Simulation summary

According to DFT (LDA), a freestanding sheet of Bi2GeTe4 in #166 (1 layer) has an ionisation energy of 5.36 eV.
According to MACE-MPA-0+D3(BJ) (machine-learned potential), GeO8SiSn2 in #44 has a bulk modulus B_0 of 205 GPa.
According to DFT-PBEsol, the (010) surface of monoclinic NaOH in P21/m (6.7 Å film) has an electron affinity χ of 1.44 eV.
According to DFT-PBE, Ag substituting for Cd in hcp Cd in P63/mmc (under +2% of biaxial strain in the (0001) plane, 2.78% Ag) has an a of 3.096 Å, a cell length c of 5.732 Å, a doped-site bond distance d_avg, averaged over the 12 nearest neighbours of 3.175 Å and a change in average atomic volume of 3.089 %.
According to DFT-PBE, CNZr2(110) surface in #123 (4.7 Å film) has a workfunction of 2.57 eV.
At the vdW-DF-cx level, AgSi4(100) surface in #69 (4.9 Å film) shows a workfunction of 4.58 eV.
According to LAK, a neutral Pt-on-Ir antisite in IrPtSi2 in P21/m (32-atom cell) has a DOS within ~0.4 eV of E_F of 0.141 states/eV per atom.
At the CHGNet 0.3.0+D3(BJ) (machine-learned potential) level, ilmenite-type LiNbO3(0001) surface in #148 (18.9 Å film) shows a specific surface energy of 0.49 J/m2.
Measurements on Mo (Im-3m) find a mean surface energy of 3 J/m². According to DFT-PBE, bcc Mo(111) surface (6.4 Å film) has a specific surface energy of 3.16 J/m2.
In the lab, bulk CaTe (Fm-3m) shows an optical gap of 4.1 eV. According to DFT-HSE06, NaCl-type CaTe(110) surface (8.9 Å film) has a calculated band-gap energy of 2.44 eV.
According to r²SCAN+D3(BJ)-ATM, ClHfI5Rb2 in #107 (remark: doubtful: it includes the strain energy of another functional's geometry) has a heat of formation of -1.74 eV atom⁻¹.
According to DFT-r2SCAN, delta′-NNb(10-10) surface in #194 (5.0 Å film) has an average distance from each atom to its closest neighbor of 2.127 Å, a film thickness t from the outermost nuclear positions of 3.823 Å and a minimum atomic pair distance r_min of 2.118 Å.